{"compound": "Hf4Ru5Sn", "space_group": "P4/mmm", "system": "(110) surface, 9.1 Å film", "method": "HSE06", "remark": "doubtful: it includes the strain energy of another functional's geometry", "surface formation energy [J m⁻²]": 2.32}
{"compound": "tetragonal Cr₅P₄", "space_group": "I4/m, #87", "system": "Mn_{Cr} (12-fold site), 1 in every 15 substituted", "method": "PBEsol", "lattice parameter a [angstrom]": 8.697, "c [angstrom]": 2.932, "mean distance between the dopant and its 12 nearest neighbours [angstrom]": 2.513, "atomic volume change ΔΩ/Ω0 [%]": -0.014}
{"compound": "michenerite (PdBiTe)", "system": "(001) facet, t_film = 13.3 Å", "method": "r2SCAN+SOC", "electronic DOS in a window of about ±0.2 eV centered on the Fermi energy [states/eV per atom]": 0.463}
{"compound": "monoclinic V₃Se₄", "space_group": "C2/m, #12", "observed": "volume 18.24 Å³/atom (diffraction)", "method": "PBEsol", "V/N [Å^3/atom]": 17.0}